First-principles data

- intermetallic Re$_{4}$Os$_{2}$Ir (P2$_{1}$/m, no. 11): r2SCAN formation energy from the elements -0.16 eV atom⁻¹
- Ir$_{2}$RhVTaMgSb$_{3}$ (Cm, no. 8): r2SCAN formation energy from the elements -0.59 eV atom⁻¹
- Rb3KPt3Si12P8 (Pm-3n): r2SCAN formation energy from the elements -0.28 eV atom⁻¹
- lithium tantalum oxide LiTaO$_{3}$ (P2$_{1}$/c, no. 14): r2SCAN formation energy from the elements -2.88 eV atom⁻¹; vs experimental value: LiTaO3 (rhombohedral, R3c): formation enthalpy = -1416 kJ/mol (powder, 298 K, oxide melt solution calorimetry with thermochemical cycle)
- molybdenum osmium boride MoOsB$_{4}$ (Pmma, no. 51): r2SCAN formation energy from the elements -0.38 eV atom⁻¹
- Cu3PS4 (Pmn21): r²SCAN+rVV10 formation energy from the elements -0.38 eV atom⁻¹
- zinc tungsten molybdenum oxide ZnWMoO$_{6}$ (P4$_{2}$nm, no. 102): r2SCAN formation energy from the elements -2.05 eV atom⁻¹
- intermetallic Pt$_{2}$Au$_{4}$Ga (I4/mmm, no. 139): r2SCAN formation energy from the elements -0.22 eV atom⁻¹
- barium strontium tungsten oxide Ba$_{2}$SrWO$_{6}$ (R$\bar{3}$, no. 148): HSE06 formation energy from the elements -2.78 eV atom⁻¹
- Mn$_{2}$NH (I$\bar{4}$2d, no. 122): r2SCAN formation energy from the elements -0.29 eV atom⁻¹
- TeSeO$_{4}$ (Ima2, no. 46): HSEsol formation energy from the elements -0.88 eV atom⁻¹
- beryllium iron oxide Be$_{3}$FeO$_{4}$ (P$\bar{4}$3m, no. 215): r²SCAN+U formation energy from the elements -2.44 eV atom⁻¹
- thallium tantalum selenide Tl$_{3}$TaSe$_{2}$ (R3m, no. 160): r²SCAN+rVV10 formation energy from the elements -0.49 eV atom⁻¹
- lutetium gallium oxide LuGaO$_{3}$ (R$\bar{3}$, no. 148): r2SCAN formation energy from the elements -2.88 eV atom⁻¹
- Nb$_{2}$O$_{3}$F$_{3}$ (Cmm2, no. 35): HSE06 formation energy from the elements -2.93 eV atom⁻¹
- intermetallic Li$_{4}$Bi$_{3}$ (Pmmm, no. 47): vdW-DF3-opt2 formation energy from the elements -0.43 eV atom⁻¹